First-principles data

Ag<sub>2</sub>ZnAsS<sub>4</sub> (No. 82) by r²SCAN => cell parameter a 5.775 Å, c-axis lattice parameter 10.65 Å, density 4.529 g/cm^3, nearest-neighbor distance averaged over all atoms 2.390 Å, mean interatomic distance between sulfur and its 4 nearest neighbouring atoms 2.441 Å
SrAuBi (No. 194) by r²SCAN => cell parameter a 4.853 Å, c-axis lattice parameter 8.834 Å [experiment: a = 4.795, c = 8.677 Å (diffraction)]
alpha-tantalum hemicarbide (No. 164), point defect Ga<sub>Ta</sub>, 1 in every 18 substituted by r²SCAN => cell parameter a 3.105 Å, c-axis lattice parameter 4.945 Å, average distance from the impurity site to the 3 nearest atoms 2.414 Å, lattice volume change on a per-atom basis -0.241 %
Si<sub>2</sub>CGe (No. 8), point defect Ga<sub>Si</sub> (site 4 of 6), 8.33% Ga-doped by r²SCAN => cell parameter a 12.82 Å, lattice constant b 3.447 Å, c-axis lattice parameter 8.579 Å, average distance from the impurity site to the 2 nearest atoms 2.096 Å, lattice volume change on a per-atom basis 0.377 %